We ran PET-OMat-S (machine-learned potential) on Ge₂Mn₂Yb in I4/mmm, tetragonal and found that its volume is 16.4 Å³/atom. Measurements on it find a volume of 17.89 Å³/atom (diffraction).